calcium gallium arsenide Ca₅Ga₂As₆ (Pbam, no. 55), -2.4% biaxial strain parallel to (100); DFT (PBEsol); average volume per atom: 22.6 Å^3/atom [experiment: unstrained Ca5Ga2As6 (Pbam): volume 23.90 Å³/atom (diffraction)]
Mn₂AuAl intermetallic (Pmmm, no. 47), +1.5% biaxial strain parallel to (001); PET-OMat-S (machine-learned potential); strain energy per atom: 3.584 meV/atom; average in-plane stress (tensile positive): 2.508 GPa
ilmenite-type MgTiO₃, at p = 10 GPa; PET-MAD-S 1.6 (machine-learned potential) (remark: without LO-TO splitting); highest-frequency Γ mode without LO–TO splitting: 738 cm⁻¹ [experiment: MgTiO3 (R-3) at ambient pressure: highest zone-centre phonon 714 cm⁻¹ (powder, 293 K, Raman spectroscopy)]
ordered AgCl₀.₅I₀.₅ (P4mm, no. 99); r2SCAN+D4; E_form: -0.51 eV per atom
Ba3Mo2O7 (I4/mmm); DFT-LDA (remark: doubtful: it includes the strain energy of another functional's geometry); E_form: -2.85 eV per atom
Na2Be2O3 (P21/c), +1.12% shear strain between [001] and [010]; DFT (PBEsol); strain energy per atom: 0.307 meV/atom; stress in shear: 0.953 GPa
CuCo intermetallic (P3m1, no. 156); DFT (PBE); total magnetic moment per atom: 0.82 Bohr magnetons per atom
Li2CaSrH6 (P4/mmm); DFT (PBEsol); bulk modulus B: 48 GPa
MoSTe, 2D form, biaxial in-plane strain ε = -2%; Stillinger-Weber (force field); lowest optical phonon frequency at Γ (imaginary shown as negative): 157.8 cm⁻¹
high-temperature clinoenstatite (MgSiO₃), under uniaxial strain of +1% in the [100] direction; GLLB-SC; theoretical direct band gap: 8.350 eV [experiment: unstrained MgSiO3 (enstatite, Pbca): band gap 8.8 eV (300 K, normal-incidence specular reflectance)]
lead germanide PbGe₅ (P2₁, no. 4); DFT (PBEsol); mass per unit volume: 6.979 g/cm^3; average distance from each atom to its closest neighbor: 2.536 Å; lattice parameter a: 6.046 Å; lattice parameter b: 6.074 Å; lattice parameter c: 7.391 Å; β (conventional cell): 90.63 deg
1T-TaSe₂ (P3̄m1, no. 164), at p = 2 GPa; PBE+D3(BJ); density of states within about 0.2 eV of the Fermi energy: 0.464 states/eV per atom; mean Fermi velocity ⟨vF⟩: 6.015 10⁵ m/s
rubidium gold copper oxide Rb₆AuCuO₂ (P6̄m2, no. 187), +3.6% biaxial strain parallel to (0001); GLLB-SC; theoretical direct band gap: 3.429 eV
ordered Mg₀.₅Zn₀.₅O (P3m1, no. 156), under uniaxial strain of +3.6% in the [0001] direction; DFT (PBE); lattice parameter a: 3.267 Å; lattice parameter c: 5.395 Å; mass per unit volume: 4.053 g/cm^3; average distance from each atom to its closest neighbor: 2.003 Å; shortest Mg–X distance (X in the first shell): 1.989 Å; maximum distance from Mg to its first-shell neighbors: 2.022 Å
delta-WN (P6̄m2, no. 187), under uniaxial strain of +3.6% in the [11̄00] direction; DFT (PBE); lowest optical phonon frequency at Γ (imaginary shown as negative): 411.3 cm⁻¹
Ge₂Ga₂S₅ (P3̄m1, no. 164); MS2 (remark: doubtful: it includes the strain energy of another functional's geometry); E_form: -0.41 eV per atom
GaC₂N (P222₁, no. 17); rSCAN; me*: 0.61 mₑ
LiCrRu2 (Fm-3m); MACE-MPA-0 (machine-learned potential); lowest optical phonon frequency at Γ (imaginary shown as negative): 118.4 cm⁻¹
MgBi (P-6m2), -1% biaxial strain in the (0001) plane; r2SCAN meta-GGA (remark: doubtful: it relaxed to a cell whose proportions differ from the given one's by over 8%); average volume per atom: 27.5 Å^3/atom
ordered W₀.₅Mo₀.₅N (C2/c, no. 15); DFT (PBEsol) (remark: doubtful: it includes the strain energy of another functional's geometry); energy relative to the Cm ordering: 6.141 meV/atom
MnIr₃ intermetallic (P6₃/mmc, no. 194); r2SCAN meta-GGA (remark: not the ground state); density of states within about 0.2 eV of the Fermi energy: 1.027 states/eV per atom; spin polarization ratio near the Fermi energy: 54.01 %; largest atomic spin magnetic moment: 3.032 μB
CoNi2Si6 (P-3m1); DFT (PBEsol); E_form: -0.52 eV per atom
CoSbS (P213); DFT (PBEsol); lattice parameter a: 5.754 Å; mass per unit volume: 7.416 g/cm^3; average distance from each atom to its closest neighbor: 2.355 Å; shortest S–X distance (X in the first shell): 2.285 Å; maximum distance from S to its first-shell neighbors: 2.524 Å [experiment: a = 5.844 Å (ullmannite type, 298 K, high-pressure modification), density 7.08 g/cm³ (ullmannite type, high-pressure modification, 298 K, X-ray density)]
Ge₂NF (Pmn2₁, no. 31); DFT (PBE) (remark: doubtful: it includes the strain energy of another functional's geometry); E_form: -0.60 eV per atom